DFT results

With LDA, we obtain for YIn2BiSeS3 (Pm) (remark: doubtful: the cells may differ in a second way, such as a distortion that only some of them made, so their differences needn't come from the stated change) a calculated band gap of 0.66 eV. Calculations on Hg3As2I2 (C2/m) (at 1 GPa) with vdW-DF2 yield a calculated band gap of 0.00 eV. Calculations on CaMn2P2 (P-3m1) (+1.5% uniaxial strain along [0001], other dimensions held) with HSE (remark: doubtful) yield an energy relative to the unstrained cell of 1.503 meV/atom and a uniaxial stress, positive in tension of 1.537 GPa. Calculations on ordered MoS0.75Se0.25Te (P3m1) (-1.6% biaxial strain in the (0001) plane) with r²SCAN+rVV10 yield a strain normal to the (0001) plane of 0.760 %. With HSE, we obtain for W2CoRu5 (I4/mmm) an elastic constant C33 of 493.8 GPa, an elastic constant C44 of 255.1 GPa, a highest zone-centre vibration of the computed cell of 280.4 cm⁻¹, a Poisson's ratio (Hill average) of 0.274, a longitudinal speed of sound in a polycrystal of 6.402 km/s and a transverse speed of sound in a polycrystal of 3.573 km/s. Calculations on ordered Sn1.25Si0.75C (P3m1) with HSEsol yield a calculated band gap of 0.00 eV. With r²SCAN, we obtain for Na2MgGeTe4 (I-4) (remark: doubtful: it relaxed to a cell whose proportions differ from the given one's by over 8%) a mean electron mass of 0.73 electron masses. Calculations on CuHg2GaS4 (I-4) with HSE yield a calculated smallest direct gap of 1.020 eV and a hole mass (harmonic mean over directions) of 0.295 m_e. Calculations on GaAl6P7 (R3m) with LDA yield a hole mass (harmonic mean over directions) of 0.344 m_e. Calculations on Au3Cu2 (Immm) with MVS yield a density of states within about 0.2 eV of the Fermi level of 0.251 states/eV per atom. With GGA-PBEsol, we obtain for CdInPSe (R3m) (-4.5% uniaxial strain along [0001], other dimensions held) an energy relative to the unstrained cell of 18.51 meV/atom and a uniaxial stress, positive in tension of -4.913 GPa. Calculations on ordered Hf0.5Zr1.5P (I4mm) with MACE-MPA-0 (machine-learned potential) (remark: without LO-TO splitting) yield a top optical phonon of 307 cm⁻¹. With r²SCAN, we obtain for YInS3 (R3c) an energy of formation of -1.56 eV per atom. With BEEF-vdW, we obtain for ScPt6Zn (P4/mmm) a volume of 15.9 Å³ per atom. Calculations on Ruddlesden–Popper Sr3Ti2O7 (I4/mmm) (-1.6% biaxial strain in the (001) plane) with rigid-ion Morse (force field) yield an energy relative to the unstrained cell of 4.712 meV/atom and a mean in-plane stress, positive in tension of -3.724 GPa. With LC-ωPBE, we obtain for In2O3 (C2/m) a volume of 11.9 Å³ per atom. When In2O3 (R-3c) is measured, the volume is 12.61 Å³/atom (diffraction). Calculations on 2H-WSe2 (+4.5% shear strain between [1-100] and [11-20]) with HSE06+D3 yield a mean distance to the nearest neighbour of 2.497 Å, a shortest distance from W to its first shell of neighbours of 2.497 Å and a longest distance from W to its first shell of neighbours of 2.532 Å. With WC, we obtain for NaGaI4 (I-4) a volume of 44.2 Å³ per atom. Calculations on L21 FeCo2Ge with r²SCAN (remark: without LO-TO splitting) yield a top optical phonon of 252 cm⁻¹. With WC, we obtain for CsGdO2 (P6_3/mmc) a largest spin moment on one atom of 6.902 μB. With DD-PBE0, we obtain for CsSnF2Br (Cm) (+1.5% uniaxial strain along [010], other dimensions held) a calculated smallest direct gap of 5.170 eV. Calculations on YPdAu4 (R3m) with HSE yield a density of states within about 0.2 eV of the Fermi level of 0.425 states/eV per atom. With rVV10, we obtain for Pb2CdO2I2 (C2/m) a hole mass (harmonic mean over directions) of 1.175 m_e, a shear modulus (Hill average) of 15.55 GPa, a Young's modulus (Hill average) of 40.51 GPa, a highest zone-centre vibration of the computed cell of 414.0 cm⁻¹, a Poisson's ratio (Hill average) of 0.303 and a longitudinal speed of sound in a polycrystal of 2.740 km/s. With HSE, we obtain for Y6WO12 (R-3) (-1.2% uniaxial strain along [0001]) a lattice constant a of 9.775 Å, a lattice constant c of 9.198 Å, a density of 5.951 g/cm³, a mean distance to the nearest neighbour of 2.087 Å, a shortest distance from W to its first shell of neighbours of 1.925 Å and a longest distance from W to its first shell of neighbours of 1.925 Å. In the lab, unstrained Y6WO12 (Fm-3m) shows a density of 6000 kg/m³, or 6 g/cm³. In the lab, unstrained Y6WO12 (R-3) shows a = 9.751, c = 9.309 Å (diffraction).